Simulation summary

Measurements on Bi2O6Sr (PbSb2O6 type, P-31m) at ambient pressure find a band gap of 1.93 eV. PBE0 predicts that Bi2O6Sr in P-31m (at 6 GPa) has a calculated electronic band gap of 3.63 eV.
WC predicts that Ca2CdSTe2 in Immm has a calculated electronic band gap of 0.80 eV.
r2SCAN+rVV10 predicts that Bi2GeS5Sn in R3m has a G_Hill of 15.05 GPa, an isotropic Young's modulus in the Voigt–Reuss–Hill (VRH) scheme of 39.10 GPa, an elastic stiffness constant C11 of 70.51 GPa, an elastic stiffness constant C12 of 34.03 GPa, an elastic stiffness constant C13 of 22.21 GPa and an elastic stiffness constant C33 of 30.03 GPa.
r2SCAN gives HfTiZnIn in P4mm (remark: without LO-TO splitting) a highest phonon wavenumber at q = 0 (without LO–TO splitting) of 225 cm-1.
PBEsol gives MnNi5 in Cmmm (on the lattice of TaNi5) (remark: without LO-TO splitting) a highest phonon wavenumber at q = 0 (without LO–TO splitting) of 254 cm-1.
optB88-vdW gives GeNTi2 in P63/mmc (remark: without LO-TO splitting) a highest phonon wavenumber at q = 0 (without LO–TO splitting) of 562 cm-1.
PBEsol gives BaAuSi3 in I4mm a volume of 20.0 Å^3/atom.
r2SCAN predicts that AlGa3Y4 in P4/mmm has a phonon contribution to the basal-plane electrical resistivity at room temperature of 23.30 μΩ·cm, a c-axis ρe-ph at room temperature of 23.48 μΩ·cm, an electron-phonon interaction constant lambda of 0.294 and an electron mean free path at room temperature of 9.637 nm.
PBEsol predicts that Ag3InZr4 in P4/mmm has a D(E) averaged from about 0.2 eV below to about 0.2 eV above EF of 0.921 states/eV per atom.
r2SCAN+rVV10 predicts that Hf3SSe3Te2 in P3m1 has a calculated electronic band gap of 0.00 eV.
LDA gives AlB3P3As in Pm a volume of 13.9 Å^3/atom.
In the lab, CuAlSe2 (I-42d) shows a volume of 21.54 Å³/atom (diffraction). PET-MAD-S 1.6 (machine-learned potential) predicts that copper aluminum selenide (CuAlSe2) in P3m1 has a volume of 21.9 Å^3/atom.
MGGAC predicts that FePtNi10 in C2/m (-0.8% uniaxial strain along [010]) has a D(E) averaged from about 0.4 eV below to about 0.4 eV above EF of 0.711 states/eV per atom, a spin polarization P close to the Fermi level of -61.23 % and a largest atomic spin magnetic moment of 3.264 μB.
HSE06 gives Hg4MgS5 in R3m a volume of 25.3 Å^3/atom.
PET-OMat-S (machine-learned potential) gives AgCl4Li3 in R3m a lowest q = 0 optical phonon frequency ν_opt (minus sign if imaginary) of 30.53 cm-1.
PBEsol gives wurtzite beryllium monosulfide in P63mc a calculated Eg^dir of 5.010 eV.
HSE06 gives Al7Cu in Fmmm (remark: doubtful: it includes the strain energy of another functional's geometry) a formation energy from the elements of -0.01 eV/atom.
PET-OMat-S (machine-learned potential) predicts that CuRuY in Imma has a lowest q = 0 optical phonon frequency ν_opt (minus sign if imaginary) of 102.7 cm-1.
r2SCAN predicts that Pt8W in I4/mmm (remark: without LO-TO splitting) has a highest phonon wavenumber at q = 0 (without LO–TO splitting) of 181 cm-1.
r2SCAN predicts that AlGaNP in P3m1 (-2.25% uniaxial strain along [11-20], other dimensions held) has a lowest q = 0 optical phonon frequency ν_opt (minus sign if imaginary) of 71.09 cm-1.
rVV10 predicts that Bi2Na2O2SSe in P4mm has a volume of 19.8 Å^3/atom.
PBEsol gives CdMg4S5 in I-4m2 an incompressibility of 58 GPa.
r2SCAN predicts that wurtzite-derived Mg2N3Sb (-0.8% uniaxial strain along [001]) has a volume of 13.4 Å^3/atom.
PBEsol predicts that Ga4InP3Sb2 in R3m (+3% biaxial strain in the (0001) plane) (remark: doubtful: differences from other cells or methods may come from unequal k-meshes, smearings or other settings; without LO-TO splitting) has a highest phonon wavenumber at q = 0 (without LO–TO splitting) of 347 cm-1.
MACE-MPA-0 (machine-learned potential) predicts that Ag2CdGeSeTe3 in Cm (+2% uniaxial strain along [100]) has a total energy per atom referenced to zero strain of 1.203 meV atom⁻¹ and an applied uniaxial stress (σ > 0 for tension) of 0.607 GPa.
HSE06 predicts that Hg2MgTe3 in Cmc21 has a formation energy from the elements of -0.52 eV/atom.
HSE06 predicts that As2GaIn3PSb in Cm has a calculated electronic band gap of 0.38 eV.
SevenNet-0 (machine-learned potential) gives Cu5Ge in R32 (+1.6% biaxial strain in the (0001) plane) a total energy per atom referenced to zero strain of 2.895 meV atom⁻¹ and a ⟨σ∥⟩ (tension positive) of 2.330 GPa.
MACE-MPA-0 (machine-learned potential) gives AuNi2Zn in I-4m2 a formation energy from the elements of -0.08 eV/atom.
vdW-DF-C09 gives SrCaO2 in R-3m a calculated electronic band gap of 3.28 eV.
LDA predicts that Br6MgV2 in C2/m (remark: not the ground state) has a net magnetization of 0.67 μB per atom.
r2SCAN predicts that Cu2PdY3 in P4/mmm has a phonon contribution to the basal-plane electrical resistivity at room temperature of 22.76 μΩ·cm, a c-axis ρe-ph at room temperature of 34.92 μΩ·cm, an electron-phonon interaction constant lambda of 0.506 and an electron mean free path at room temperature of 4.713 nm.